Calculated properties

BaPd2Se4 (No. 11)
functional: r²SCAN+rVV10
conduction-band density-of-states effective mass: 0.81 mₑ
300 K effective density of conduction-band states NC: 1.8e+19 cm⁻³
spacing of the two lowest CBs: 0.92 eV
hole mass: 1.3 mₑ
hole density-of-states effective mass: 1.8 mₑ
effective density of states in the valence band at room temperature: 6.1e+19 cm⁻³

Sr2FeAlO6 (No. 225)
functional: r²SCAN+U
threshold photon energy ħω_ib for interband absorption: 0.77 eV
solar absorptance of an opaque sample: 67 %
VLT (10 nm film): 46 %
mean imaginary part of the interband dielectric function from 800 to 2500 nm: 3.2

BiTiS2 (No. 166)
functional: DFT (r2SCAN)
E_f: -1.09 eV atom⁻¹

Li4CoF7 (No. 44)
functional: r²SCAN+U
antiferromagnetic ordering temperature: 1.3 K
magnetic transition temperature from mean-field theory (MFT): 3.5 K
Curie-Weiss temperature θCW: -9.6 K
magnon energy bandwidth: 0.84 meV
maximum spin-wave velocity: 0.52 km s⁻¹
minimum magnon velocity v_min: 0.01 km s⁻¹

K2Ce2InS6 (No. 12)
functional: r²SCAN+rVV10
magnitude of CQ(In): 100 MHz
max. NQR freq. (In): 16.6 MHz

Y3RhPt2ZnIn2 (No. 38)
functional: DFT (r2SCAN)
calculated bandgap energy: 0.00 eV

SrAg5Ge2 (No. 71)
functional: DFT (r2SCAN)
mean atoms-in-molecules (AIM) charge on Sr: 1.43 e
mean atoms-in-molecules (AIM) charge on Ag: -0.17 e
mean atoms-in-molecules (AIM) charge on Ge: -0.30 e

CrTaO4 (No. 12)
functional: r²SCAN+U
antiferromagnetic ordering temperature: 29 K
magnetic transition temperature from mean-field theory (MFT): 69 K
Curie-Weiss temperature θCW: 60 K

Sc2NiAu (Fm-3m)
functional: DFT (r2SCAN)
volume per atom: 17.6 Å³ per atom

Na4Pt3RhO8 (No. 12)
functional: DFT (r2SCAN)
average on-site plus induced spin moment μs per Rh: 1 μ_B

Hg2OsCl8 (No. 12)
functional: r²SCAN+rVV10
electron effective mass me* at 4° from a: 19 mₑ

LaTiIr2Ga (No. 119)
functional: DFT (r2SCAN)
E_f: -0.86 eV atom⁻¹

Bi7Ir3O18 (No. 8)
functional: DFT (r2SCAN)
electronic density of states N(EF) with SO coupling: 0.22 per eV per atom

Ag3Au4Ga (No. 139)
functional: DFT (r2SCAN)
intensity reflection coefficient at 450 nm: 54 %
intensity reflection coefficient at 550 nm: 72 %
intensity reflection coefficient at 633 nm: 82 %
intensity reflection coefficient at 650 nm: 84 %

RaSrTa2O7 (No. 71)
functional: DFT (r2SCAN)
me*: 0.50 mₑ

C8H8N2O4 (No. 2)
functional: hybrid DFT (HSE06)
calculated bandgap energy: 3.00 eV

YbIrSi (No. 62)
functional: DFT (r2SCAN)
volume per atom: 17.4 Å³ per atom
experimental value: volume 17.10 Å³/atom (diffraction)

SrLaRhO4 (No. 107)
functional: DFT (r2SCAN)
average Bader volume per Sr atom: 16.5 Å³
average Bader volume per La atom: 18.4 Å³
average Bader volume per Rh atom: 11.1 Å³
average Bader volume per O atom: 12.8 Å³

CdSiAsP (No. 9)
functional: DFT (r2SCAN)
slope of Eg versus pressure: -31.6 meV/GPa
calculated band-gap deformation potential dE_g/d ln V: 2.38 eV
calculated V(∂Eg^dir/∂V): 2.38 eV
bulk modulus: 75.3 GPa

Pd3Ag2Zn (No. 65)
functional: DFT (r2SCAN)
CIELAB lightness: 82
CIELAB a*: -1
yellowness (b*): 4
chroma (C*ab): 5

K7Pt4(CN)16·6H2O (No. 2)
functional: r²SCAN+rVV10
D(EF): 0.016 per eV per atom

Ti6ZnBi (P-6m2)
functional: DFT (r2SCAN)
magnetic moment per atom: 0.04 μ_B/atom

Y9Al3N2 (No. 164)
functional: DFT (r2SCAN)
magnetic moment per atom: 0.09 μ_B/atom

Mg2Ti3O8 (P63mc)
functional: DFT (r2SCAN)
hole eff. mass (ab plane): 5.8 mₑ
effective mass of holes in the c direction: 6.8 mₑ